DFT results

Calculations on Mg3CO (Cmme, #67) (at a pressure of 8 GPa) with DFT-PBE yield a computed bandgap energy of 0.00 eV.
With DFT (LDA), we obtain for W4S5Se3 (Pm, #6) a computed bandgap energy of 0.81 eV.
Calculations on SnWO5 (Amm2, #38) with DFT-HSE06 yield a computed bandgap energy of 1.23 eV.
With HSE03, we obtain for Ba2SnTiO6 (P4mm) (+1.5% shear strain between [001] and [100]) a computed bandgap energy of 3.79 eV.
With DFT-PBEsol, we obtain for SnPtS4 (P2/m, #10) (-0.5% biaxial strain parallel to (100)) a computed bandgap energy of 0.69 eV.
With DFT-PBEsol, we obtain for Sc2CoSiN4 (P-6m2) a computed bandgap energy of 0.00 eV.
With LAK, we obtain for potassium metaphosphate (R3m, #160) (at a pressure of 2 GPa) a computed bandgap energy of 3.60 eV.
Calculations on CaAgO2 (Cmme, #67) (uniaxially strained by +2.4% along [001]) with DFT-PBE yield a computed bandgap energy of 0.00 eV.
Calculations on Cs2AuPCl6 (P4/mmm, #123) with DFT-r2SCAN yield a computed bandgap energy of 0.00 eV.
Calculations on monoclinic zirconia (P21/c, #14) with GW (G0W0 from PBEsol) yield a computed bandgap energy of 5.20 eV. Measurements on ZrO2 (P21/c) find a band gap of 5.83 eV (monoclinic, direct).
Calculations on Ge4SSe3 (Pm, #6) (at a pressure of 2 GPa) with DFT-HSE06 yield a computed bandgap energy of 1.05 eV. In experiments on GeS0.25Se0.75 (alloy, Pnma), the band gap is 1.27 eV (nanostructure, diffuse reflectance).
Calculations on pyrite-type ruthenium disulfide (Pa-3, #205) with HSE06@PBE yield a computed bandgap energy of 1.69 eV. Measurements on it find a band gap of 1.3 eV (pyrite, indirect, approximate, optical absorption).
With PBE0@PBE, we obtain for Ge2SeTe (Cm, #8) (under biaxial strain of +2% in the (010) plane, other dimensions fixed) a computed bandgap energy of 1.34 eV.
Calculations on a 2D slab of GeSb2Se2Te2 (uniaxial ΔL/L_0 = -2% along the in-plane direction orthogonal to a shortest lattice vector) with HSE06@PBE yield a computed bandgap energy of 0.85 eV.
Calculations on Mg6InSn (P4/mmm) with r2SCAN+rVV10 yield a computed bandgap energy of 0.00 eV.
Calculations on PtPdSe2S2 (P21) (+3% uniaxial strain along [100]) with DFT-HSE06 yield a computed bandgap energy of 0.79 eV.
With GW (G0W0 from PBE), we obtain for SrAs2O6 (P-31m, #162) (at a pressure of 8 GPa) a computed bandgap energy of 6.63 eV.
With PBEsol+SOC, we obtain for cubic YSn3 a computed bandgap energy of 0.00 eV.
With TPSS, we obtain for gallium(III) sulfide (R-3c, #167) a computed bandgap energy of 0.76 eV. In the lab, Ga2S3 (Cc) shows a band gap of 2.8 eV.
Calculations on Sr2AlBiO6 (Fm-3m, #225) (at a pressure of 9 GPa) with DFT-PBEsol yield a computed bandgap energy of 0.77 eV.
Calculations on a 2D slab of Al2TeSe with DFT-PBE yield a computed bandgap energy of 1.87 eV.
Calculations on Si4GeSn3 (Cm) with DFT-HSE06 yield a computed bandgap energy of 0.62 eV.
With HSE06@PBE, we obtain for KLaZr2O6 (I-42m) (+2.4% biaxial strain in the (001) plane, other dimensions held) a computed bandgap energy of 5.37 eV.
Calculations on Ni6Al7In2 (R3, #146) with RPBE yield a computed bandgap energy of 0.00 eV.
With PBEsol0, we obtain for In3AlN4 (P3m1) a computed bandgap energy of 1.93 eV.
With WC, we obtain for InAlO3 (C2/m, #12) a computed bandgap energy of 2.38 eV.
With DFT-r2SCAN, we obtain for PbTiS3 (Pm-3m, #221) (at a pressure of 6 GPa) a computed bandgap energy of 0.00 eV.
Calculations on Nb3VC2 (P3m1, #156) (+4.5% [1-100]/[11-20] shear strain) with DFT-HSE06 yield a computed bandgap energy of 0.00 eV.
Calculations on chromium tantalate (I41md, #109) (+0.8% biaxial strain parallel to (110)) with vdW-DF-C09 yield a computed bandgap energy of 0.89 eV. Experiment gives unstrained CrTaO4 (alloy, P42/mnm) a band gap of 2.82 eV (UV-vis diffuse reflectance).
Calculations on In3GaAlSb5 (Cm, #8) (uniaxially strained by +1.5% along [100]) with DFT-PBE yield a computed bandgap energy of 0.00 eV.
Calculations on CuBr-IV (P4/nmm) (+2.25% biaxial strain in the (001) plane) with DFT-HSE06 (remark: doubtful: the cell may not be fully relaxed) yield a computed bandgap energy of 2.41 eV. Measurements on unstrained CuBr (F-43m) find a band gap of 3.08 eV (direct).
With vdW-DF-cx, we obtain for 2H-silicon carbide (initial structure: wurtzite) a computed bandgap energy of 2.22 eV. As measured, SiC (P63mc) has a band gap of 3.33 eV (2H, indirect).